Simulation summary

1. Al₂GaAs₃ [Cm], Cm order with 39% unlike pairs: PBE harmonic mean of the directional hole effective masses 0.169 m_0
2. Na₃BrI₂ [P3̄m1]: PBE (remark: without LO-TO splitting) highest Γ-point phonon frequency 175 cm⁻¹
3. SnCdSeTe [R3m]: MACE-MPA-0 (machine-learned potential) incompressibility 39 GPa
4. Pb₃CGe₂ [P3m1]: PET-OMat-S (machine-learned potential) volume per atom 28.7 Å³/atom
5. MnCuAs [Pmm2], +1% biaxial strain in the (001) plane: PBEsol longest As bond length in the first coordination shell 2.646 Å, out-of-plane strain normal to (001) -0.586 %
6. ZnS [F4̄3m], on the lattice of ZnSe: Stillinger-Weber (force field) Voigt–Reuss–Hill shear modulus 37.74 GPa, aggregate Young's modulus Y (VRH) 94.80 GPa, elastic modulus C11 103.7 GPa, elastic modulus C12 45.31 GPa, elastic modulus C44 44.83 GPa; vs experimental value: unstrained ZnS (F-43m): Young's modulus 74.5 GPa (Cleartran grade), C11 104.6 GPa (single crystal, 300 K), C12 65.3 GPa (single crystal, 300 K); unstrained ZnS (cubic, F-43m): C44 45 GPa (single crystal, 298 K, adiabatic); unstrained ZnS (β, F-43m): shear modulus 31.2 GPa
7. HfNbC2 [P4/mmm]: PBE electronic DOS in a window of about ±0.2 eV centered on the Fermi energy 0.304 states/eV per atom, mean Fermi velocity ⟨vF⟩ 7.016 10⁵ m/s, Voigt–Reuss–Hill shear modulus 196.4 GPa, aggregate Young's modulus Y (VRH) 474.4 GPa, elastic modulus C11 522.3 GPa, elastic modulus C12 172.7 GPa
8. Ti2O3 [R-3m]: PBE (remark: without LO-TO splitting) highest Γ-point phonon frequency 871 cm⁻¹; vs experimental value: Ti2O3 (R-3c): highest zone-centre phonon 564 cm⁻¹ (298 K, Eg mode, Raman)